Simulation summary

Task: estimate the r²SCAN+D4 result for BrCl in P4122.
Answer: formation energy -0.10 eV per atom

Q: What does DFT (r2SCAN) give for HfTaB2P in P3m1?
A: The cell volume per atom is 12.2 Å³ per atom.

Q: What does DFT (r2SCAN) give for NaSnP in P63mc?
A: The formation energy is -0.36 eV per atom.

Q: What does HSE06+D3 give for In(NH3)(NH2)F2 in Cm?
A: The net spin moment is 0.00 μ_B/atom.

Q: What does r²SCAN+D4 give for VClOF6 in Pm?
A: The ρ_calc is 2.66 g/cc and the E_hull (compound itself excluded from the hull) is 172 meV atom⁻¹.

Q: What does r²SCAN+rVV10 give for NaCaAs in Pnma?
A: The low-frequency dielectric constant is 16.0.

Task: estimate the PBEsol, at 300 K with vibrations result for ZB GaAs.
Answer: atomic volume at room temperature with phonon contributions (PBEsol) 22.81 Å³ per atom
As measured, it has a volume of 22.59 Å³/atom (diffraction).

Q: What does DFT (r2SCAN) give for Li2Ca2(CO3)3 in Amm2?
A: The frequency of the highest optical mode at q = 0 neglecting LO–TO splitting is 1547 cm^-1, the fraction of the total IR intensity in the strongest line is 23 %, the band strength A of the most intense infrared absorption is 2543 km/mol per formula unit and the total IR intensity per unit volume is 60.01 km/mol per Å³.